Simulation summary

According to LDA, Na5NiSO2 (P4/mmm, tetragonal) has a net spin moment of 0.1 Bohr magnetons per atom.
According to WC, MnP-type FeAs (+2.4% (010) biaxial strain) has a maximum site-projected spin moment of 1.411 μ_B. Measurements on unstrained FeAs (MnP type, Pnma) find an ordered moment of 0.51 μB (for Fe, double-helix order).
At the revPBE level, fluorite-type CoSi2 (Fm-3m, cubic) (-2.25% (110) biaxial strain) shows a cell volume per atom of 13 Å3/atom. In experiments on unstrained CoSi2 (Fm-3m), the volume is 12.87 Å³/atom (diffraction).
According to r2SCAN, InGaAl6N8 (Pm, monoclinic) has an average electron effective mass of 0.29 m_e.
According to r2SCAN, a nanosheet of TiGePTe2 has a density of states within about 0.2 eV of the Fermi energy of 0.369 states/eV per atom.
According to rev-vdW-DF2, W5Ge3 (P63/mcm, hexagonal) (+0.75% (0001) biaxial strain) has a density of states within about 0.4 eV of the Fermi energy of 0.694 states/eV per atom.
At the PBE level, TlBiSe2 (R-3m, rhombohedral) (remark: doubtful: the gap is so narrow that the bands may be inverted) shows an average electron effective mass of 0.10 m_e.
At the GFN1-xTB (tight binding) level, diamond-cubic Ge shows a cell volume per atom of 24 Å3/atom. Measurements on Ge (Fd-3m) find a volume of 22.63 Å³/atom (diffraction).
At the MACE-MPA-0 (machine-learned potential) level, PtAgCuAl (Pmmm, orthorhombic) (-0.5% [010] uniaxial strain) shows a cell volume per atom of 15 Å3/atom.
At the PBEsol level, HfO2 (P3121, trigonal) (sheared by +3% between the [11-20] and [1-100] axes) (remark: doubtful) shows a hole eff. mass (directional harmonic avg.) of 1.984 m_e.
According to PBEsol, Cd2Bi2O7 (Fd-3m, cubic) has a density of states within about 0.4 eV of the Fermi energy of 0.106 states/eV per atom.
According to WC, Zr2AlN (P63/mmc, hexagonal) (+2% (0001) biaxial strain) has a density of states within about 0.2 eV of the Fermi energy of 0.395 states/eV per atom.
At the PBE+D3(BJ) level, BiSb2Te3 (P3m1, trigonal) shows a cell volume per atom of 32 Å3/atom.
According to MACE-MPA-0 (machine-learned potential), Al6N5P (Cm) has a lowest optical-branch frequency at the BZ center (negative for an imaginary mode) of 139.8 cm-1.
At the PBEsol level, HgCr2S4 (Fd-3m, cubic) (under uniaxial strain of -3% in the [001] direction, other dimensions fixed) shows an avg. NN distance rNN of 2.371 Å, a minimum first-shell distance around Cr of 2.355 Å and a largest Cr–ligand distance in the first coordination shell of 2.367 Å.
At the PBE level, Ta2NbC3 (P3) (on the lattice of Ta2NbN3) shows a theoretical band-gap energy of 0.0 eV.